Calculations on NbTeSe (P3m1) with optB86b-vdW yield a formation energy per atom of -0.63 eV atom⁻¹.
Calculations on MoSe2: monolayer MoSe2 with 1 Mo, 1 Ti and 1 H added, structure 24260a with PBEsol yield an E − E_start of -0.91 eV.
With BEEF-vdW, on RPBE's structures, we obtain for a (111)-oriented surface of NiNdC2 (Amm2) a C adsorption energy (BEEF-vdW) of 2.18 eV.
With rev-vdW-DF2, we obtain for antiferrodistortive TiSrO3 a formation energy per atom of -3.37 eV atom⁻¹. As measured, TiSrO3 (cubic, Pm-3m) has a formation enthalpy of -1670.7 kJ/mol (298 K).
Calculations on fluorite-type CoSi2 with DFT (PBE) yield a cell volume per atom of 12.8 A^3/atom. Experiment gives it a volume of 12.87 Å³/atom (diffraction).
Calculations on NaLi2YH6 (Fm-3m) with DFT (PBE) yield a magnetization M of 0.00 Bohr magnetons per atom.
Calculations on strained Al38Ga6In4N48:Se with ε = −1% with HSE (32% exact exchange) yield a formation energy ΔE_f from strain-free parent binaries of 66 meV per cation.
With DFT (r2SCAN), we obtain for Sm2PtGe3 (Pmm2) a ρ of 9.14 g/cc, a decomposition energy (negative if stable) of 33 meV/atom and a density of states at the Fermi energy of 0.40 per eV per atom.
Calculations on ordered Na1.5Li0.5CO3 (C2/m) with DFT (r2SCAN) yield a low-frequency dielectric constant of 9.7.
Calculations on Ba2Ir2Al (C2/c) with DFT (PBE) yield a formation energy per atom of -0.35 eV atom⁻¹.
With B3LYP-D3(BJ) saddle energies with OrbMol vibrations in transition-state theory and a hole-coating simulation, we obtain for SiH2Cl2 at 200 °C a log₁₀(exposure to coat the hole/(Pa·s)) of 2.01.
Calculations on TlS (Fm-3m) with DFT (PBE) yield a formation energy per atom of -0.18 eV atom⁻¹. In experiments on TlS (I4/mcm), the formation enthalpy is -0.2732 eV/atom (298 K).
Calculations on He at an interstitial site (He_i) in Ti8C5 (R-3m) with DFT (r2SCAN) yield an E_b of one added He atom of -2.54 eV, a volume change on inserting one He atom of 4.1 Å^3 and a total magnetic moment of the cell with one extra He atom relative to the pristine cell of 0.00 μ_B.
Calculations on a (210)-oriented surface of IrSc3 (Pm-3m) with DFT (PBE) (remark: perhaps lowered by a distortion) yield a surface energy per unit area of 0.82 J m⁻².
Calculations on 10 µm of 2H-C, doped to 1e16 cm⁻³ with Band-to-band tunnelling model with HSE06 gap and PBE momentum matrix elements (remark: an upper limit) yield a log10 tunneling leakage at breakdown of -20 A/cm².
With DFT (r2SCAN), we obtain for Sc2ZnO4 (Fd-3m) an ε_elec from r2SCAN of 4.15.